Calculated properties

r2SCAN+rVV10 gives ordered Zr<sub>0.5</sub>Hf<sub>0.5</sub>SeTe (space group P2/m) (-1.5% uniaxial strain along [100]) an a-axis lattice constant of 6.492 angstrom, a cell length b of 3.882 angstrom, a c of 6.694 angstrom, a density ρ of 6.729 g/cm^3, an avg. NN distance r<sub>NN</sub> of 2.744 angstrom and a shortest Zr nearest-neighbour distance of 2.702 angstrom.
HSE06 hybrid DFT predicts that Cu<sub>2</sub>SiSe<sub>3</sub> (space group Cc) has an absorption edge at α = 10 μm⁻¹ of 2.048 eV, a reflectivity R(λ = 589 nm) of 31.37 %, a 589 nm refractive index of 3.463, an extinction coefficient κ (λ = 589 nm) of 0.515, a 193 nm refractive index of 2.336 and an extinction coefficient κ (λ = 193 nm) of 1.518.
BEEF-vdW gives Hf3Zr2Co2 (space group C2/m) (remark: doubtful: it includes the strain energy of another functional's geometry) an E<sub>f</sub> of -0.2 eV/atom.
HSEsol predicts that CsRbNa2SeS (space group Amm2) (remark: doubtful: it includes the strain energy of another functional's geometry) has a total-energy difference E − E(ordered Imm2) of -0.768 meV atom⁻¹.
DFT (PBEsol) gives Fe<sub>2</sub>CoNi (space group P4/mmm) (on the lattice of Fe2NiPt) a stiffness matrix element C12 of 107.0 GPa, a stiffness matrix element C13 of 92.08 GPa, a stiffness matrix element C33 of 153.3 GPa, a stiffness matrix element C44 of 76.49 GPa, a largest local magnetic moment (spin contribution) of 2.676 μ_B and a Poisson's ratio from the Hill-averaged bulk and shear moduli of 0.311.
rSCAN predicts that B2 cobalt monosilicide (-0.8% uniaxial strain along [001]) has a ⟨v<sub>F</sub>⟩ of 2.577 10⁵ m/s, a near-E<sub>F</sub> spin polarization of -65.21 % and a largest local magnetic moment (spin contribution) of 0.930 μ_B.
r2SCAN+D3(BJ) predicts that C6H16Cu2N2O12 (space group P-1) (remark: without LO-TO splitting) has an ω<sub>max</sub>(Γ) of 3560 cm-1.
PBEsol+DMFT predicts that Mn<sub>5</sub>Ga<sub>2</sub>Ge (space group I-4m2) (remark: not the ground state) has a largest persistent d-electron local moment in the paramagnet of 2.299 μ_B and a largest instantaneous d-shell moment m<sub>inst</sub> of 2.833 μ_B.
HSE12s+SOC predicts that GaPbBi2 (space group Fm-3m) has a lowest q = 0 optical phonon frequency ν<sub>opt</sub> (minus sign if imaginary) of 45.73 cm-1.
DFT (PBEsol) gives La3Au3Bi2AsH3 (space group R3) an electron effective mass of 1.01 mₑ.
r2SCAN+rVV10 gives V<sub>3</sub>Pt<sub>5</sub> (space group P4/mmm) a volume of 14 Å^3/atom.
r2SCAN meta-GGA gives CrAu5As (space group P4/mmm) (remark: not the ground state) a mean density of states in a window of roughly ±0.2 eV centred on E<sub>F</sub> of 0.434 states/eV per atom, a near-E<sub>F</sub> spin polarization of 12.41 % and a largest local magnetic moment (spin contribution) of 3.598 μ_B.
PBEsol+DMFT gives MnSiN<sub>2</sub> (manganese silicon nitride) (space group R-3m) (on the lattice of MnCN2) a calculated band gap E<sub>g</sub> of 0.0 eV. Measurements on unstrained MnSiN2 (Pna21) find a band gap of 3.5 eV (powder, diffuse reflectance).
r2SCAN meta-GGA predicts that LaPt (space group P6<sub>3</sub>/mmc) has a stiffness matrix element C13 of 64.44 GPa, a stiffness matrix element C33 of 117.9 GPa, a stiffness matrix element C44 of 25.85 GPa, a Poisson's ratio from the Hill-averaged bulk and shear moduli of 0.378, a polycrystalline longitudinal sound velocity of 3.360 km/s and a polycrystalline transverse sound velocity of 1.487 km/s.
DFT (PBEsol) predicts that CsRbReO<sub>4</sub> (space group I-4) has a compression modulus of 15 GPa.
DFT (PBEsol) predicts that Ba3Mg2Cu2Sb4 (space group P-3m1) has a volume of 30 Å^3/atom.
HSE06 hybrid DFT gives rock-salt GaTe (space group Fm-3m) (+1% uniaxial strain along [110]) a mean density of states in a window of roughly ±0.2 eV centred on E<sub>F</sub> of 0.390 states/eV per atom and a ⟨v<sub>F</sub>⟩ of 11.54 10⁵ m/s.
rev-vdW-DF2 gives RbCuScF<sub>6</sub> (space group P312) (remark: doubtful: it includes the strain energy of another functional's geometry) an E<sub>f</sub> of -3.0 eV/atom.
HSE12s gives SrZrSe<sub>3</sub> (strontium zirconium selenide) (space group Pnma) (+1% uniaxial strain along [001], other dimensions held) a calculated smallest valence-to-conduction band gap at the same k-point of 0.889 eV.
r2SCAN meta-GGA predicts that Lu<sub>2</sub>SnO (space group P4/nmm) (+4.5% uniaxial strain along [110]) has a mean strain normal to the load axis of -0.632 %.
r2SCAN meta-GGA gives X2 phase yttrium oxyorthosilicate (+0.5% biaxial strain in the (010) plane) (remark: doubtful) a harmonic average of the effective mass of holes over crystal directions of 2.077 mₑ.
DFT (PBEsol) gives In3S4 (space group P-43m) an E<sub>f</sub> of -0.5 eV/atom.
HSE06+D3(BJ) predicts that NbMoSe<sub>4</sub> (space group Pmmn) has a mean density of states in a window of roughly ±0.4 eV centred on E<sub>F</sub> of 0.372 states/eV per atom.
CAM-B3LYP gives Mo<sub>15</sub>Sn<sub>2</sub>Se<sub>19</sub> (space group R-3c) (-1% biaxial strain in the (0001) plane) a volume of 23 Å^3/atom.
r2SCAN+D3(BJ) predicts that Bi<sub>3</sub>Se<sub>4</sub> (space group R-3m) (-1% biaxial strain in the (0001) plane) has a mean density of states in a window of roughly ±0.2 eV centred on E<sub>F</sub> of 0.393 states/eV per atom, a total energy per atom referenced to zero strain of 1.461 meV atom⁻¹ and an average in-plane stress (σ<sub>xx</sub> + σ<sub>yy</sub>)/2 (tensile > 0) of -0.748 GPa.
r2SCAN meta-GGA gives CsCdSb (space group P6<sub>3</sub>mc) a calculated smallest valence-to-conduction band gap at the same k-point of 0.203 eV.
HSE06+D3(BJ) predicts that C<sub>18</sub>H<sub>8</sub>N<sub>4</sub>O<sub>2</sub> (space group P2<sub>1</sub>/c) (at 1 GPa) has a calculated band gap E<sub>g</sub> of 2.5 eV.
r2SCAN meta-GGA gives MgPd<sub>4</sub>O<sub>8</sub> (space group R-3m) (remark: doubtful: the cells may differ in a second way, such as a distortion that only some of them made, so their differences needn't come from the stated change) a mean density of states in a window of roughly ±0.4 eV centred on E<sub>F</sub> of 0.610 states/eV per atom.
r2SCAN meta-GGA gives V<sub>5</sub>Ru<sub>2</sub>Fe (space group I4/mmm) (+1% uniaxial strain along [001]) a volume of 13 Å^3/atom.
r2SCAN meta-GGA gives RuGe (space group Pnma) an E<sub>f</sub> of -0.2 eV/atom.
HISS predicts that Ti3AsO2 (space group P-3m1) (remark: without LO-TO splitting) has an ω<sub>max</sub>(Γ) of 439 cm-1.
HSE06 hybrid DFT gives InGa<sub>6</sub>N<sub>7</sub> (space group R3) a calculated band gap E<sub>g</sub> of 2.5 eV.